Computed values

According to r²SCAN+D3(BJ), AgNCO in P21/m, monoclinic has a cell parameter a of 3.614 angstrom, a b lattice parameter of 5.842 angstrom, a c-axis length of 5.765 angstrom, a D_calc of 4.304 g/cm³ and an average nearest-neighbor distance of 1.437 angstrom. In the lab, it shows a = 5.474, b = 6.378, c = 3.417 Å (neutron powder diffraction, on the paper's own axes) and a density of 4 g/cm³ (cyanate).
At the PBEsol level, MnCo5Tl6 in Cmmm, orthorhombic shows a cell parameter a of 4.452 angstrom, a b lattice parameter of 13.62 angstrom, a c-axis length of 6.411 angstrom, a D_calc of 13.46 g/cm³, an average nearest-neighbor distance of 2.712 angstrom and a min. Co–1NN distance of 2.669 angstrom.
According to HSE06, Mg2Zn3S5 in Imm2 (+0.5% uniaxial strain along [010]) has a cell parameter a of 3.894 angstrom, a b lattice parameter of 19.65 angstrom, a c-axis length of 5.492 angstrom, a D_calc of 3.200 g/cm³, an average nearest-neighbor distance of 2.369 angstrom and a min. S–1NN distance of 2.354 angstrom.
At the PBEsol level, URhAl in P-62m shows a cell parameter a of 6.709 angstrom, a c-axis length of 4.135 angstrom, a D_calc of 11.37 g/cm³, an average nearest-neighbor distance of 2.694 angstrom, a min. Al–1NN distance of 2.600 angstrom and a first-shell Al bond distance (max.) of 3.232 angstrom. In the lab, it shows a = 6.981, c = 4.006 Å (diffraction).
According to r2SCAN, CsCdAs3O6 in R3 has a cell parameter a of 9.794 angstrom, a c-axis length of 7.988 angstrom, a D_calc of 4.249 g/cm³ and an average nearest-neighbor distance of 1.899 angstrom.
According to r²SCAN+rVV10, PtSnSe3 in P-1, triclinic (C2/m ordered phase) has a cell parameter a of 3.746 angstrom, a b lattice parameter of 8.017 angstrom, a c-axis length of 9.707 angstrom, a D_calc of 6.816 g/cm³ and an average nearest-neighbor distance of 2.487 angstrom.
At the HSE06+D3 level, C7H5NO5 in P-1, triclinic (biaxially strained by -1.5% in the (001) plane) shows a cell parameter a of 5.001 angstrom, a b lattice parameter of 8.681 angstrom, a c-axis length of 9.379 angstrom, a D_calc of 1.723 g/cm³, an average nearest-neighbor distance of 1.151 angstrom and a min. H–1NN distance of 0.987 angstrom. Experimentally, C7H5NO5 (P-1) has a = 5.125, b = 8.776, c = 9.267 Å (single crystal, 120 K, single-crystal diffraction, on the paper's own axes).
At the r2SCAN level, Y6As2SbBi3 in C2/m, monoclinic ([100] axis strained uniaxially by -1.5%) shows a cell parameter a of 18.65 angstrom, a b lattice parameter of 4.336 angstrom, a c-axis length of 8.708 angstrom, a D_calc of 6.931 g/cm³, an average nearest-neighbor distance of 2.976 angstrom and a min. As–1NN distance of 2.907 angstrom.
At the r2SCAN level, Pd2CdIn5 in Amm2 (at 1 GPa) shows a cell parameter a of 8.749 angstrom, a b lattice parameter of 3.899 angstrom, a c-axis length of 9.901 angstrom, a D_calc of 8.844 g/cm³, an average nearest-neighbor distance of 2.795 angstrom and a min. Cd–1NN distance of 2.838 angstrom.
At the r2SCAN level, ScZrP2 in R-3m, rhombohedral ([0001] axis strained uniaxially by +2.4%) shows a cell parameter a of 3.716 angstrom, a c-axis length of 18.86 angstrom, a D_calc of 4.376 g/cm³, an average nearest-neighbor distance of 2.659 angstrom, a min. P–1NN distance of 2.658 angstrom and a first-shell P bond distance (max.) of 2.661 angstrom.
According to r2SCAN, TiTa2SiC4 in R3m, rhombohedral has a cell parameter a of 3.074 angstrom, a c-axis length of 30.22 angstrom, a D_calc of 9.789 g/cm³ and an average nearest-neighbor distance of 2.135 angstrom.
According to r2SCAN, Ba2RhPdSn4 in Amm2 (-1.5% biaxial strain in the (100) plane) has a cell parameter a of 7.882 angstrom, a b lattice parameter of 4.343 angstrom, a c-axis length of 12.58 angstrom, a D_calc of 7.393 g/cm³, an average nearest-neighbor distance of 2.920 angstrom and a min. Pd–1NN distance of 2.774 angstrom.
At the HSE06 level, Y4N2STe2 in C2/m, monoclinic shows a cell parameter a of 13.84 angstrom, a b lattice parameter of 4.005 angstrom, a c-axis length of 10.38 angstrom, a D_calc of 5.148 g/cm³, an average nearest-neighbor distance of 2.430 angstrom and an angle between the a and c axes of the conventional cell of 131.2 deg.
According to rVV10, C4MnNO5 in C2/c, monoclinic has a cell parameter a of 11.46 angstrom, a b lattice parameter of 6.544 angstrom, a c-axis length of 9.234 angstrom, a D_calc of 1.978 g/cm³, an average nearest-neighbor distance of 1.207 angstrom and an angle between the a and c axes of the conventional cell of 107.2 deg.
At the r2SCAN level, AgHg2InSe2S2 in Fmm2 shows a cell parameter a of 8.530 angstrom, a b lattice parameter of 8.540 angstrom, a c-axis length of 11.88 angstrom, a D_calc of 6.495 g/cm³ and an average nearest-neighbor distance of 2.551 angstrom.
At the r²SCAN+D3(BJ) level, Ta2HfS2Se4 in P3m1, trigonal (pressure: 4 GPa) shows a cell parameter a of 3.420 angstrom, a c-axis length of 18.65 angstrom, a D_calc of 8.091 g/cm³, an average nearest-neighbor distance of 2.558 angstrom, a min. Hf–1NN distance of 2.516 angstrom and a first-shell Hf bond distance (max.) of 2.520 angstrom.
According to PBEsol, Ni3Pd in I4/mmm, tetragonal (ferromagnetic) has a cell parameter a of 3.589 angstrom, a c-axis length of 14.33 angstrom, a D_calc of 10.17 g/cm³ and an average nearest-neighbor distance of 2.535 angstrom.
At the r²SCAN+D3(BJ) level, SnPt4S10 in C2/m, monoclinic (pressure: 3 GPa) shows a cell parameter a of 20.86 angstrom, a b lattice parameter of 3.562 angstrom, a c-axis length of 7.920 angstrom, a D_calc of 7.421 g/cm³ and an average nearest-neighbor distance of 2.390 angstrom.
At the HSE06 level, Mg8SeTe7 in Fmm2, orthorhombic (biaxially strained by +1.5% in the (100) plane) shows a cell parameter a of 8.926 angstrom, a b lattice parameter of 18.36 angstrom, a c-axis length of 12.96 angstrom, a D_calc of 3.648 g/cm³, an average nearest-neighbor distance of 2.741 angstrom and a min. Se–1NN distance of 2.623 angstrom.
At the r2SCAN level, Ni2AgCu5 in Pmm2, orthorhombic ([100] axis strained uniaxially by -2%) shows a cell parameter a of 2.547 angstrom, a b lattice parameter of 3.547 angstrom, a c-axis length of 10.47 angstrom, a D_calc of 9.535 g/cm³, an average nearest-neighbor distance of 2.488 angstrom and a min. Ag–1NN distance of 2.547 angstrom.
At the r2SCAN level, Ag2CuSn in Fm-3m, cubic (pressure: 4 GPa) shows a cell parameter a of 6.454 angstrom, a D_calc of 9.832 g/cm³, an average nearest-neighbor distance of 2.795 angstrom and a ⟨dNN⟩ (Ag site, 8-fold coordination) of 2.795 angstrom.
At the r²SCAN+D3(BJ) level, C4H5BrN2O in P-1, triclinic shows a cell parameter a of 6.233 angstrom, a b lattice parameter of 7.052 angstrom, a D_calc of 2.078 g/cm³, an average nearest-neighbor distance of 1.227 angstrom, a min. H–1NN distance of 1.008 angstrom and a first-shell H bond distance (max.) of 1.093 angstrom.
According to r2SCAN, Cu6V2S4TeSe3 in Cm, monoclinic has a cell parameter a of 13.31 angstrom, a b lattice parameter of 7.974 angstrom, a c-axis length of 7.651 angstrom, a D_calc of 4.819 g/cm³, an average nearest-neighbor distance of 2.279 angstrom and an angle between the a and c axes of the conventional cell of 124.1 deg.
At the r2SCAN level, KCuGaF6 in C2, monoclinic shows a cell parameter a of 5.394 angstrom, a b lattice parameter of 8.851 angstrom, a c-axis length of 5.671 angstrom, a D_calc of 3.514 g/cm³, an average nearest-neighbor distance of 1.987 angstrom and an angle between the a and c axes of the conventional cell of 92.05 deg.